Computed values

Q: What does DFT-PBEsol give for PtSe (space group P42/m, #84)?
A: The cell length a is 6.709 Å, the lattice constant c is 6.916 Å, the ρ_calc is 11.70 g/cc, the average distance from each atom to its closest neighbor is 2.429 Å and the smallest separation between any platinum atom and another atom is 2.424 Å.

Q: What does r2SCAN+rVV10 give for ordered In0.25Ga0.75Se (space group P3m1, #156) (remark: without LO-TO splitting)?
A: The maximum zone-center phonon frequency (no LO-TO splitting) is 303 cm-1.

Task: estimate the DFT-PBE result for ordered MoSe0.5Te1.5 (space group P3m1, #156) ((0001) biaxial strain, ε = -0.75%).
Answer: electron band mass 0.46 m_e

Task: estimate the DFT-PBEsol result for L10 PdZn (space group P4/mmm, #123) (ε_[001] = +1.6%, uniaxial) (remark: without LO-TO splitting).
Answer: maximum zone-center phonon frequency (no LO-TO splitting) 213 cm-1

Task: estimate the DFT-PBEsol result for LiPdGa2 (space group Fm-3m, #225).
Answer: density of electronic states g(E) within roughly 0.2 eV on either side of the Fermi level 0.227 states/eV per atom and mean Fermi velocity ⟨vF⟩ 10.64 10⁵ m/s

Task: estimate the PBE+U result for CsRb2Ni3F9 (space group R-3m).
Answer: magnetic moment 0.13 μB per atom

Task: estimate the DFT-PBEsol result for FeNi (space group R-3m, #166).
Answer: atomic volume 10.8 Å³/atom
In experiments on FeNi (P4/mmm), the volume is 11.49 Å³/atom (diffraction).

Task: estimate the rev-vdW-DF2 result for PbSb2Te4 (space group R-3m, #166) ((0001) biaxial strain, ε = +4.5%).
Answer: strain energy per atom 24.30 meV per atom and avg. in-plane stress (+ = tension) 2.508 GPa

Task: estimate the DFT (r2SCAN) result for NbHf3O8 (space group P2/m) (+2% uniaxial strain along [010]).
Answer: strain energy per atom 5.237 meV per atom and longitudinal stress in uniaxial tension (+) or compression (−) 6.823 GPa

Q: What does HSE03 give for TlLi3Se2 (space group Cmme, #67)?
A: The theoretical smallest valence-to-conduction band gap at the same k-point is 0.495 eV.

Q: What does PBEsol+D3(BJ) give for AuAg2Sn (space group P-6m2, #187)?
A: The atomic volume is 18.0 Å³/atom.

Task: estimate the PBE+D3(BJ) result for PbSiCl6 (space group P312, #149) (+2.25% shear deformation between [11-20] and [0001]).
Answer: theoretical VBM–CBM gap 3.37 eV